Computed values

Compound  Space group  Theory  Cell volume per atom [Å³/atom]  lab value
AgSnSe2  P4/mmm  DFT (r2SCAN)  23  -
Cu2PdAsSe4  I-4  DFT (r2SCAN)  22  -
TaVCrRu  F-43m, No. 216  DFT (r2SCAN)  14  -
Ba<sub>2</sub>AuSn  P4/mmm, No. 123  DFT (r2SCAN)  35  -
ScGa<sub>2</sub>  Imma, No. 74  DFT (r2SCAN)  18  volume = 18.06 Å³/atom (diffraction)
KLiPu<sub>2</sub>Cl<sub>8</sub>  P2/m, No. 10  r2SCAN+rVV10  29  -
Y<sub>2</sub>RuPt  P4/mmm, No. 123  DFT (r2SCAN)  20  -
Sc5Mg4Ga  P4/mmm  DFT (r2SCAN)  22  -